When tetragonal Pb2La (I4_1/amd) is calculated with DFT (r2SCAN) (remark: without LO-TO splitting), the ω_max(Γ) is 125 cm⁻¹.
We ran DFT (PBEsol) on tetragonal ordered Mg0.5Hg0.5C2N2S2 (I-4) (remark: without LO-TO splitting) and found that its ω_max(Γ) is 2158 cm⁻¹.
We ran DFT (PBEsol) on monoclinic CaMgCd2Se4 (P2/m) (remark: without LO-TO splitting) and found that its ω_max(Γ) is 234 cm⁻¹.
We ran PET-OMat-S (machine-learned potential) on cubic AlZnCuNi (F-43m) (remark: without LO-TO splitting) and found that its ω_max(Γ) is 284 cm⁻¹.
We ran DFT (PBEsol) on orthorhombic SnSi3CGe3 (Pmm2) (remark: without LO-TO splitting) and found that its ω_max(Γ) is 716 cm⁻¹.
We ran DFT (PBEsol) on orthorhombic PbCu2Se2Te (Imm2) (remark: without LO-TO splitting) and found that its ω_max(Γ) is 209 cm⁻¹.
We ran PET-OMAD-S (machine-learned potential) on BeGaAlSe4 (I-4) (-0.8% biaxial strain in the (001) plane) (remark: without LO-TO splitting) and found that its ω_max(Γ) is 489 cm⁻¹.
When monoclinic ScGe2SbTe5 (Cm) is calculated with DFT (PBEsol) (remark: without LO-TO splitting), the ω_max(Γ) is 207 cm⁻¹.
When HfSnS4 (P3m1) (+4.5% uniaxial strain along [1-100], other dimensions held) is calculated with rVV10 (remark: without LO-TO splitting), the ω_max(Γ) is 320 cm⁻¹.
When monoclinic SiP (C2/m) (uniaxial [010] strain of +1.5%) is calculated with HSE06+D3(BJ) (remark: without LO-TO splitting), the ω_max(Γ) is 571 cm⁻¹. As measured, unstrained SiP (Cmc21) has a highest zone-centre phonon of 554 cm⁻¹ (polarised Raman).
We ran PET-OMAD-S (machine-learned potential) on Pt6CdAg3 (Pm) (+1.5% biaxial strain in the (010) plane) (remark: without LO-TO splitting) and found that its ω_max(Γ) is 204 cm⁻¹.
We ran DFT (PBEsol) on rhombohedral AgLi3Cl4 (R3m) (biaxially strained by -1% in the (0001) plane) (remark: without LO-TO splitting) and found that its ω_max(Γ) is 414 cm⁻¹.
We ran PET-MAD-S 1.6 (machine-learned potential) on tetragonal GaTaP (P4/nmm) (remark: without LO-TO splitting) and found that its ω_max(Γ) is 317 cm⁻¹.
We ran hybrid DFT (HSE06) on AlB2-type YSi2 (uniaxial strain ∥ [1-100]: +3.6%, transverse dimensions constant) (remark: without LO-TO splitting) and found that its ω_max(Γ) is 387 cm⁻¹.
When BeHg3S4 (I-42m) (-1% biaxial strain in the (001) plane) is calculated with hybrid DFT (HSE06) (remark: without LO-TO splitting), the ω_max(Γ) is 503 cm⁻¹.
We ran DFT (PBEsol) on Rb2Li2ZnCdSe4 (C222) (on the lattice of Rb2Li2MgZnSe4) (remark: without LO-TO splitting) and found that its ω_max(Γ) is 372 cm⁻¹.
We ran DFT (PBEsol) on rhombohedral Sc2CO (R-3m) (remark: without LO-TO splitting) and found that its ω_max(Γ) is 637 cm⁻¹.
When tetragonal CdHf5 (P4/mmm) (uniaxial [100] strain of +1%) is calculated with DFT (PBEsol) (remark: without LO-TO splitting), the ω_max(Γ) is 144 cm⁻¹.
When CdBi2Te2Se2 (C2) (on the lattice of CdIn2Te2Se2) is calculated with DFT (PBEsol) (remark: without LO-TO splitting), the ω_max(Γ) is 169 cm⁻¹.
When trigonal NbTa4VC6 (P3m1) is calculated with PET-MAD-S 1.6 (machine-learned potential) (remark: without LO-TO splitting), the ω_max(Γ) is 641 cm⁻¹.
We ran MACE-MPA-0 (machine-learned potential) on LaTiNi2Ge2 (P-3m1) (remark: without LO-TO splitting) and found that its ω_max(Γ) is 212 cm⁻¹.
When h-BN (P63/mmc) (+3% shear strain between [11-20] and [1-100]) is calculated with rVV10 (remark: without LO-TO splitting), the ω_max(Γ) is 1341 cm⁻¹. Measurements on unstrained BN (hexagonal, P63/mmc) find a highest zone-centre phonon of 1370 cm⁻¹ (Lorentz oscillator parameters from literature infrared data).
We ran r²SCAN+D3(BJ) on triclinic As2OSeS (P1) (biaxially strained by -0.8% in the (010) plane) (remark: without LO-TO splitting) and found that its ω_max(Γ) is 738 cm⁻¹.
We ran HSE06+D3 on rhombohedral InSe (R-3m) (remark: without LO-TO splitting) and found that its ω_max(Γ) is 230 cm⁻¹. In experiments on InSe (γ (3R), R3m), the highest zone-centre phonon is 225 cm⁻¹ (single crystal, A1 nonpolar mode, Raman scattering).
When orthorhombic ordered Hg0.8Cd0.2Se0.4Te0.6 (Imm2) (+1% biaxial strain in (010), no Poisson relaxation) is calculated with DFT (PBEsol) (remark: without LO-TO splitting), the ω_max(Γ) is 163 cm⁻¹.
When orthorhombic TaInTlKSe4 (I222) is calculated with r²SCAN+D3(BJ)-ATM (remark: without LO-TO splitting), the ω_max(Γ) is 277 cm⁻¹.
We ran HSE12s on rhombohedral AlZn3 (R-3m) (remark: without LO-TO splitting) and found that its ω_max(Γ) is 252 cm⁻¹.
We ran Stillinger-Weber (force field) on rhombohedral ordered Hg0.6Cd0.4Se (R3m) (remark: without LO-TO splitting) and found that its ω_max(Γ) is 254 cm⁻¹.
When Ba3Zn2As4 (C2/m) is calculated with DFT (PBEsol) (remark: without LO-TO splitting), the ω_max(Γ) is 241 cm⁻¹.
We ran HSE06+D3 on 4H-SnS2 (remark: without LO-TO splitting) and found that its ω_max(Γ) is 371 cm⁻¹. As measured, SnS2 (P-3m1) has a highest zone-centre phonon of 339 cm⁻¹ (single crystal, room-temperature far-infrared reflectivity).
When tetragonal FeRuSc2 (P4/mmm) is calculated with DFT (PBEsol) (remark: without LO-TO splitting), the ω_max(Γ) is 282 cm⁻¹.
We ran AM05 on tetragonal ZnTi2La (P4/mmm) (remark: without LO-TO splitting) and found that its ω_max(Γ) is 223 cm⁻¹.